Simulation summary

formula  symmetry  system  method  remark  result  measured
Cu2GaBTe2Se2  C2, monoclinic  -  PBEsol+D3(BJ)  -  mean electron mass 0.21 electron masses  -
Cs2KIn2I5  C2/m  -  r2SCAN  -  mean electron mass 0.87 electron masses  -
ordered In0.2Ga0.8P0.6As0.4  I-4m2, tetragonal  -  r2SCAN  -  lowest optical phonon at the zone centre (negative if imaginary) 52.55 cm⁻¹  -
Ag2HgSnS3Se  Cm  +1% uniaxial strain along [010]  BEEF-vdW  -  volume 27.2 Å³ per atom  -
Ga3PAs2  Pmm2, orthorhombic  -  r2SCAN  -  energy of formation -0.47 eV per atom  -
HfZrZnAg  P4mm, tetragonal  constrained to the HfZrAuAg lattice  PBEsol  -  resistivity from phonons at 300 K (in the basal plane) 19.21 μΩ cm; resistivity from phonons at 300 K (along c) 73.40 μΩ cm; electron-phonon coupling constant λ 0.275; electrons' mean free path at 300 K 7.740 nm  -
ordered PtGeTe0.5S0.5  P2_1, monoclinic  at a pressure of 10 GPa  HSE06  -  volume 17.7 Å³ per atom  -
Al3B3As4Sb2  P3m1, trigonal  under biaxial strain of -0.75% in the (0001) plane  SG4  without LO-TO splitting  top optical phonon 619 cm⁻¹  -
AgCuSb  F-43m, cubic  under biaxial strain of -3% in the (001) plane  HSE06  -  volume 19.4 Å³ per atom  -
Rb2PdSe2  Immm, orthorhombic  -  evGW0@r2SCAN  -  theoretical smallest direct gap 3.063 eV  -
Nb5Co  P4/mmm  -  PBEsol+DMFT  -  theoretical band gap 0.00 eV  -
ordered AlP0.125As0.625Sb0.25  R3m, rhombohedral  -  PBEsol  -  elastic constant C13 35.99 GPa; elastic constant C33 133.6 GPa; elastic constant C44 31.88 GPa; Poisson's ratio (Hill average) 0.270; Vickers hardness (empirical estimate) 5.534 GPa; longitudinal speed of sound in a polycrystal 5.579 km/s  -
InGaAlN3  P3m1  -1% uniaxial strain along [0001]  r2SCAN  -  theoretical smallest direct gap 1.265 eV  -
Sr2MgS3  P-3m1, trigonal  -  r2SCAN  -  volume 24.0 Å³ per atom  -
MnFe2Co3  P4/mmm, tetragonal  under biaxial strain of -2.4% in the (110) plane  PBEsol  -  volume 10.8 Å³ per atom  -
Ni5AuSn6  R-3, rhombohedral  -2.25% biaxial (0001) strain at constant perpendicular cell length  SevenNet-l3i5 (machine-learned potential)  -  energy relative to the unstrained cell 15.23 meV/atom; mean in-plane stress, positive in tension -6.290 GPa  -
Ta4NbTiC3  P3m1  -  MACE-MPA-0 (machine-learned potential)  -  volume 13.7 Å³ per atom  -
KAgSe  P6_3/mmc, hexagonal  -  r2SCAN  -  volume 27.3 Å³ per atom  KAgSe (P4/nmm): volume = 25.84 Å³/atom (diffraction)
ordered Rb0.5K0.5Sr0.75Ca0.25Sb  Fmm2, orthorhombic  -  r2SCAN  -  density 3.261 g/cm³; mean distance to the nearest neighbour 3.356 Å; lattice constant a 11.20 Å; lattice constant b 11.21 Å; lattice constant c 16.86 Å; mean distance from Ca to its 4 nearest neighbours 3.207 Å  -
beryllium peroxide  Pa-3, cubic  -  HSE06  -  energy of formation -1.39 eV per atom  -
CrSbF6  R-3, rhombohedral  under +1.5% shear between [1-100] and [0001]  HSE06  -  net moment 0.38 μB per atom  -
Cd2ZnSeTe2  P3m1, trigonal  -  revTPSS  -  theoretical smallest direct gap 0.652 eV  -
Ag2IrNiCu2Al2  P-4m2, tetragonal  -  PET-OMat-S (machine-learned potential)  -  elastic constant C44 50.03 GPa; Poisson's ratio (Hill average) 0.386; longitudinal speed of sound in a polycrystal 4.416 km/s; transverse speed of sound in a polycrystal 1.900 km/s; elastic Debye temperature 264.9 K  -
SbTaO4  Cmc21  -  SevenNet-0+D3(BJ) (machine-learned potential)  without LO-TO splitting  top optical phonon 857 cm⁻¹  -